First-principles data

Formula; Symmetry; System; Functional; Remark; Result; experiment
C10H14Cl4CoN4; C2/c, monoclinic; neutral Co-site vacancy (V_Co), Co-rich growth conditions; r²SCAN+rVV10; -; formation enthalpy 4.00 eV; -
FePt4(110) surface; I4/m, tetragonal; half a layer of Fe termination above Pt; r2SCAN meta-GGA; -; specific surface energy 2.11 J m⁻²; -
ZnV2O6; Pbcn; -; r2SCAN meta-GGA; -; theoretical direct gap Eg^dir 2.48 eV; ZnV2O6 (C2/m): smallest direct gap = 2.6 eV (powder, diffuse reflectance)
magnesium monoxide; -; Pt hopping between interstitial positions, q=+2; HSE06 hybrid DFT; -; E_mig for 3D diffusion 0.98 eV; -
monoclinic gallium sesquioxide; -; O-In pair (O_i–In_Ga); HSE06 hybrid DFT; -; "transition level ε(+1/0) measured from the VBM 1.46 eV; transition level ε(+1/0) measured down from the CBM 2.73 eV; transition level ε(0/-2) measured from the VBM 3.07 eV; transition level ε(0/-2) measured down from the CBM 1.11 eV"; -
Li2MoCl6; R-3, rhombohedral; -; HSE06 hybrid DFT; -; theoretical monolayer energy gap 1.46 eV; -
α-cristobalite SiO2; P41212; neutral O vacancy, O-rich; r2SCAN meta-GGA; -; "unrelaxed E_form 6.77 eV; change in net magnetic moment 0.0 μB"; -
SbAs3Te6; P21/m; (10-2) surface, ending in Te over SbTe; r²SCAN+rVV10; -; mean in-plane tensile surface stress 0.2 N/m; -
BaSnF6; R-3; K on Ba's site; r²SCAN with HSE06 band edges; further charges may be stable; "unpaired-spin count for q = 0 1; unpaired-spin count for q = -1 0.00"; -
Ba2LaAlSe5(100) surface; Cmc2_1, orthorhombic; Ba2LaAlSe5 termination above Ba2LaAlSe5, from the bulk band edges; HSE06 hybrid DFT; -; IP 5.24 eV; -
ordered Cd0.25Zn0.75Se; P-4m2, tetragonal; Li substitutional on Cd (Li_Cd); HSE06 hybrid DFT; -; "transition level ε(0/-1) measured from the VBM 0.10 eV; transition level ε(0/-1) measured down from the CBM 2.01 eV"; -
Co5Ge3; Cmmm; (221) surface, ending in CoGe over Co3Ge; r2SCAN meta-GGA; -; "shift of the outer Co atoms toward the vacuum, relative to the slab midplane -0.07 Å; shift of the outer Ge atoms toward the vacuum, relative to the slab midplane 0.07 Å"; -